Crystal, Symmetry, System, experiment, Functional, Remark, Result
Tl2TiF6, P-3m1, (01-12) surface, -, r2SCAN+U+rVV10, -, surface energy 0.3 J/m²
BaMg3Ga2Ge2O10Cl2, P-1, -, -, DD-r2SCANH with spin-orbit coupling, -, computed band gap 7.5 eV
LiCa3ErO5, P2_1, -, -, r²SCAN, -, formation energy -3.2 eV per atom
BaTiO3, C222_1, (010) face, -, r²SCAN, -, surface energy 0.9 J/m²
LiPa3O8, I4/mmm, -, -, r²SCAN, -, hole self-trapping energy 0.19 eV; depth of the self-trapped hole's level 0.92 eV
ordered BeSiSb0.25As1.75, P1, -, -, HSE, -, formation energy -0.2 eV per atom
vulcanite CuTe, Pmmn, -, -, vdW-DF3-opt2, -, computed band gap 0.0 eV
HfTa3Si2, Fmm2, (001) face, -, r²SCAN, -, surface energy 3.0 J/m²
ZnBe2SeS2, Cmc21, -, -, HSE, -, computed least direct gap 4.46 eV; density 3.71 g/cm³; energy above competing phases 56 meV/atom
YGe, Pnma, -, -, r²SCAN, -, bulk modulus 85 GPa
Lu2Co3Ga, P6_3/mmc, (11-22) face, -, r²SCAN, -, work function 3.7 eV
RbTi2N3, P-3m1, -, -, r²SCAN, -, volume 12 Å³ per atom
CsLa3P2Se2, R-3m, -, -, "the study of doping limits (r2SCAN, against HSE06's band edges)", -, p-type doping limit above the valence-band top 0.81 eV; n-type doping limit below the conduction-band bottom -0.78 eV
sodalite-type Ca4Al6O13, -, -, "density = 2.5 g/cm³ (sodalite type, single crystal, directly measured density)", GGA-PBEsol, -, density 2.60 g/cm³; energy above competing phases 62 meV/atom
Hf4Si5Se, Cmcm, -, -, r²SCAN, -, net magnetic moment 0.0 μB per atom
TbMoSi, Pmmn, -, -, GGA-PBEsol, -, volume 19 Å³ per atom
O1-NiO2, -, -, -, r2SCAN+U+rVV10, -, computed least direct gap 1.68 eV
KLaBiSb3O11, P23, -, -, r2SCAN+U, -, formation energy -2.0 eV per atom
Mg2SiO4, Imma, -, Mg2SiO4 (Pnma): volume = 10.34 Å³/atom (diffraction), HSE, -, volume 10 Å³ per atom
ordered Cd0.5Zn0.5O, Pna2_1, -, -, an optimally tuned hybrid (PBE-based), -, tuned share of exact exchange at short range 23.9 %; spread of the Wannier function that it's tuned on 1.67 Å²
MgTi3N4, Cmmm, (201) face, -, r²SCAN, "on (201), next to N and Ti", barrier to splitting adsorbed H2 in r2SCAN 0.69 eV; barrier to splitting gaseous H2 in r2SCAN 0.62 eV; energy of H2's fragments side by side in r2SCAN 0.39 eV; transition-state energy for splitting H2 in r2SCAN 0.62 eV
Li5GaAs2S, I-4m2, "neutral sulfur vacancy defect, S-rich growth conditions", -, r2SCAN+rVV10, -, formation energy 5.1 eV
Hg3Zn3Se4S2, C2, -, -, r2SCAN+rVV10, -, binding energy of a hydrogen-like donor 9.8 meV; orbital radius of a hydrogen-like donor 46.5 Å; static permittivity that screens a point charge 15.8
BaFe2Se3, Pm, -, -, r2SCAN+rVV10, -, shear modulus 17 GPa; Young's modulus 44 GPa